{"compound": "MnB₂VO₆", "space_group": "#148", "system": "+2.25% shear strain between [11-20] and [1-100]", "method": "GGA-PBEsol", "magnetic moment [μB per atom]": 0.6}
{"compound": "Ti₂NbVSi₄", "space_group": "#47", "method": "revTPSS", "mean atomic volume [Å³/atom]": 14}
{"compound": "Pb₃SO₆", "system": "freestanding sheet", "method": "PBE0@PBE", "calculated energy gap [eV]": 4.4}
{"compound": "MnFe₃N", "space_group": "#123", "method": "GGA-PBEsol", "magnetic moment [μB per atom]": 1.6}
{"compound": "RhPt₂Ni", "space_group": "#156", "system": "on the lattice of RhCo2Ni", "method": "GGA-PBE", "N(E) within ~0.2 eV of EF [states/eV per atom]": 1.548, "average Fermi velocity [10⁵ m/s]": 3.003, "spin polarisation in the vicinity of the Fermi level [%]": -5.35, "highest spin moment of any atom [Bohr magnetons]": 0.575, "isotropically averaged Drude plasma energy [eV]": 6.686, "in-plane Drude plasma frequency [eV]": 7.125}
{"compound": "Mo₃TlTe₃", "space_group": "#176", "system": "-0.5% biaxial strain in the (10-10) plane", "method": "GGA-PBEsol", "energy difference ΔE with respect to the unstrained lattice [meV atom⁻¹]": 0.565, "mean in-plane stress σ∥ (positive = tensile) [GPa]": -0.654}
{"compound": "Hg2Mg2SeSTe2", "space_group": "Pmm2", "method": "PET-OMAD-S (machine-learned potential)", "formation energy [eV/atom]": -0.6}
{"compound": "ZnHfO₃", "space_group": "#161", "method": "GGA-PBE", "formation energy [eV/atom]": -2.7}
{"compound": "Ir2Al9", "space_group": "P21/c", "method": "GGA-PBE", "mean atomic volume [Å³/atom]": 16, "experiment": "volume = 16.23 Å³/atom (diffraction)"}
{"compound": "spinel CdIn2Se4", "space_group": "Fd-3m", "method": "WC", "remark": "doubtful: it includes the strain energy of another functional's geometry", "formation energy [eV/atom]": -0.5}
{"compound": "ScB₄P₅", "space_group": "#160", "method": "GGA-PBEsol", "density ρ [g/cm³]": 3.053, "mean nearest-neighbor separation [Å]": 2.016, "unit-cell parameter a [Å]": 3.193, "lattice parameter c [Å]": 44.93, "mean radius of the first coordination shell around the phosphorus site [Å]": 1.956}
{"compound": "BiInGa₂O₆", "space_group": "#164", "method": "HSEsol", "calculated energy gap [eV]": 2.0}